According to GGA-PBEsol, Rh$_{2}$NiCu (Cm, monoclinic) has a volume of 12.3 Å³/atom.

According to DFT-LDA, LiBaP (P-62m) has a volume of 24.4 Å³/atom.

According to PET-OMat-S+D3(BJ) (machine-learned potential), chalcopyrite CuAlS2 (I-42d) (-1% uniaxial strain along [001]) has a volume of 18.0 Å³/atom. In the lab, unstrained CuAlS2 (I-42d) shows a volume of 18.38 Å³/atom (diffraction).

According to SevenNet-l3i5+D3(BJ) (machine-learned potential), Sr$_{2}$ScBiO$_{6}$ (C2/c, monoclinic) has a volume of 14.1 Å³/atom.

At the GGA-PBE level, GaAl$_{2}$P$_{3}$ (P3m1, trigonal) shows a volume of 20.9 Å³/atom.

At the r²SCAN level, Cd2SbTaAs4 (Pmm2) shows a volume of 28.3 Å³/atom.

According to r2SCAN+D3(BJ)-ATM, Mo2SSe3 (P-3m1) (P-3m1 order with 5% unlike pairs) has a volume of 20.1 Å³/atom.

At the WC level, ordered Ta$_{0.5}$Nb$_{0.5}$Al$_{3}$ (Cmmm, orthorhombic) (ε$_{biax}$ = -2.25% in the (010) plane) shows a volume of 15.1 Å³/atom.

At the r²SCAN level, HfNi$_{4}$Sn (F$\bar{4}$3m, cubic) (ε$_{biax}$ = +1% in the (001) plane) shows a volume of 13.4 Å³/atom.

According to PET-OMat-S (machine-learned potential), AlB$_{2}$Sb$_{3}$ (Cmc2$_{1}$, orthorhombic) (under 16 GPa) has a volume of 18.6 Å³/atom.

At the GGA-PBEsol level, FeNi$_{3}$B$_{2}$ (Fmm2, orthorhombic) (remark: not the ground state) shows a volume of 8.5 Å³/atom.

At the PET-OMat-S (machine-learned potential) level, ZrTiSi4 (F222) (+0.8% uniaxial strain along [010]) shows a volume of 15.6 Å³/atom.

At the CHGNet 0.3.0 (machine-learned potential) level, AlGa2As3 (I-4m2) shows a volume of 23.7 Å³/atom.

At the rev-vdW-DF2 level, ScSb$_{3}$Se$_{3}$Te$_{3}$ (R3m, rhombohedral) shows a volume of 29.7 Å³/atom.

At the SevenNet-l3i5+D3(BJ) (machine-learned potential) level, ordered Si$_{2.5}$Ge$_{0.5}$N$_{4}$ (Pm, monoclinic) (ε$_{biax}$ = +1.5% in the (001) plane) shows a volume of 10.9 Å³/atom.

At the PBE+U level, NiO (R$\bar{3}$m, rhombohedral) shows a volume of 9.5 Å³/atom. As measured, NiO (Fm-3m) has a volume of 9.12 Å³/atom (diffraction).